Task: estimate the r2SCAN result for SrO2 (P1, triclinic).
Answer: compression modulus 69 GPa

Q: What does r2SCAN give for Mn3AlC (Pm-3m, cubic)?
A: The compression modulus is 117 GPa.

Task: estimate the r2SCAN result for HoVO4 (P4/nbm, tetragonal).
Answer: compression modulus 162 GPa
In experiments on HoVO4 (I41/amd), the bulk modulus is 143 GPa (powder, high-pressure X-ray diffraction in argon).

Task: estimate the r2SCAN+U result for Fe2In3GaO9 (Cmcm, orthorhombic).
Answer: compression modulus 191 GPa

Task: estimate the r2SCAN result for wurtzite-derived Zn2PN3.
Answer: compression modulus 195 GPa

Q: What does r2SCAN+U give for PbNiO3 (R-3, rhombohedral)?
A: The compression modulus is 157 GPa.

Task: estimate the r2SCAN result for Fe3Se4 (C2/m, monoclinic).
Answer: compression modulus 28 GPa

Task: estimate the r2SCAN result for HfN (P6_3/mmc, hexagonal).
Answer: compression modulus 277 GPa
Experiment gives HfN (rock salt, Fm-3m) a bulk modulus of 306 GPa (from single-crystal elastic constants).

Q: What does r2SCAN give for Ca2PdTe (Cmcm)?
A: The compression modulus is 40 GPa.

Task: estimate the r2SCAN result for MnPd8 (C2/m, monoclinic).
Answer: compression modulus 174 GPa

Q: What does r2SCAN+rVV10 give for CaMg2Se3 (I4/mmm)?
A: The compression modulus is 61 GPa.

Task: estimate the r2SCAN result for V7Mn5C4 (P4/mmm, tetragonal).
Answer: compression modulus 160 GPa

Task: estimate the r2SCAN result for MgPo (Fm-3m).
Answer: compression modulus 43 GPa

Task: estimate the r2SCAN result for Ni11Ir (P4/mmm, tetragonal).
Answer: compression modulus 226 GPa

Task: estimate the r2SCAN result for Ti5Si (R32, rhombohedral).
Answer: compression modulus 129 GPa

Q: What does r2SCAN give for FeGa (P4/mmm, tetragonal)?
A: The compression modulus is 142 GPa.

Task: estimate the PBEsol result for CoBe3O (P-4m2, tetragonal).
Answer: compression modulus 182 GPa

Q: What does r2SCAN give for FeInTh2PO5 (P4/nmm, tetragonal)?
A: The compression modulus is 133 GPa.

Task: estimate the r2SCAN result for ZrFe2Co2Al8 (P4/nmm, tetragonal).
Answer: compression modulus 140 GPa

Q: What does r2SCAN give for Ti2Si (I4/mcm, tetragonal)?
A: The compression modulus is 149 GPa.

Q: What does r2SCAN give for BeCN2 (Pc, monoclinic)?
A: The compression modulus is 111 GPa.

Task: estimate the r2SCAN+U result for FePO4 (P-1, triclinic).
Answer: compression modulus 81 GPa
In the lab, FePO4 (P3121) shows a bulk modulus of 24.2 GPa (high-pressure neutron powder diffraction).

Task: estimate the r2SCAN result for Gd2Nb2O7 (Fd-3m, cubic).
Answer: compression modulus 190 GPa

Q: What does r2SCAN+rVV10 give for Tl2WO6 (P321, trigonal)?
A: The compression modulus is 139 GPa.

Q: What does r2SCAN+rVV10 give for Fe2P-type BaCl2?
A: The compression modulus is 40 GPa.
Experimentally, BaCl2 (Pnma) has a bulk modulus of 47.2 GPa.

Q: What does PBEsol give for B20 MnSi?
A: The compression modulus is 215 GPa.
Experimentally, it has a bulk modulus of 167 GPa (X-ray diffraction in a diamond anvil cell).

Task: estimate the r2SCAN result for Li4CaF6 (P4/mmm, tetragonal).
Answer: compression modulus 71 GPa

Q: What does r2SCAN+U give for Mn2SiO6 (C2/m)?
A: The compression modulus is 208 GPa.

Q: What does PBEsol give for NiPd3Cu2 (P-3m1, trigonal)?
A: The compression modulus is 191 GPa.

Task: estimate the r2SCAN result for Mn2BiSb (Pnma, orthorhombic).
Answer: compression modulus 50 GPa

Q: What does r2SCAN give for half-Heusler ScNiSb?
A: The compression modulus is 113 GPa.

Task: estimate the r2SCAN result for FePd2Ge3 (Pnma, orthorhombic).
Answer: compression modulus 130 GPa